Calculations on hexagonal H3O3Y (space group P6_3/m) with MACE-MPA-0 (machine-learned potential) yield an atomic volume of 8.8 Å³/atom. Experimentally, it has a volume of 8.59 Å³/atom (diffraction).

With PBEsol, we obtain for CdAgPO4 (space group Cmcm) a longest center-to-vertex distance in the P coordination polyhedron of 1.576 angstrom.

Calculations on CoMn2Ni (space group P4/mmm) (+3.6% shear strain between [100] and [001]) with PBEsol yield a magnetic moment of 2.16 Bohr magnetons per atom.

With GFN1-xTB (tight binding), we obtain for S3SeWZr (space group P3m1) (remark: doubtful: it relaxed to a cell whose proportions differ from the given one's by over 8%) a B0 of 57 GPa.